Computed values

| compound | space group | case | measured | functional | result |
|---|---|---|---|---|---|
| Rh3Cr | Pm-3m | - | - | DFT (LDA) | N(E) within ~0.2 eV of E_F 0.883 states/eV per atom; mean Fermi velocity ⟨v_F⟩ 4.899 10⁵ m/s; spin polarisation near the Fermi level 39.81 %; largest local magnetic moment (spin contribution) 1.448 μB |
| Ru3HfSc2Si3 | Amm2 | - | - | mBEEF | N(E) within ~0.2 eV of E_F 0.330 states/eV per atom |
| Ag2CuCoPb4N2 | I4/mmm | - | - | HISS | N(E) within ~0.2 eV of E_F 0.303 states/eV per atom |
| InGa3P3Bi | R3m | - | - | DFT-HSE06 | N(E) within ~0.2 eV of E_F 0.034 states/eV per atom |
| AuGaSSe | Cm | - | - | optB86b-vdW | N(E) within ~0.2 eV of E_F 0.245 states/eV per atom |
| Nb2MoN3 | Cm | - | - | DFT-HSE06 | N(E) within ~0.2 eV of E_F 0.294 states/eV per atom |
| Nb2Ta4C3 | P31m | - | - | DFT-r2SCAN | N(E) within ~0.2 eV of E_F 0.249 states/eV per atom |
| Hf2WS5Te | P3m1 | - | - | r²SCAN+D3(BJ)+SOC | N(E) within ~0.2 eV of E_F 0.397 states/eV per atom |
| CuCa2O3 | Immm | - | - | DFT (LDA) | N(E) within ~0.2 eV of E_F 0.118 states/eV per atom |
| TiAu2 | I4/mmm | - | - | TPSS | N(E) within ~0.2 eV of E_F 0.534 states/eV per atom; mean Fermi velocity ⟨v_F⟩ 2.583 10⁵ m/s; spin polarisation near the Fermi level 42.61 %; largest local magnetic moment (spin contribution) 0.324 μB |
| Ir4Nb3TaLa2 | C222 | - | - | DFT-r2SCAN | N(E) within ~0.2 eV of E_F 0.621 states/eV per atom |
| rock-salt TaC | - | +3% uniaxial strain along [110] | unstrained TaC (Fm-3m): plasma energy = 7.9 eV (fit to optical phase data) | r²SCAN+SOC | N(E) within ~0.2 eV of E_F 0.306 states/eV per atom; mean Fermi velocity ⟨v_F⟩ 9.690 10⁵ m/s; direction-averaged Drude plasma frequency 8.306 eV; mean ρ_0 × λ over crystal directions 7.104 10⁻¹⁶ Ω m²; uniaxial stress (tension positive) 13.79 GPa |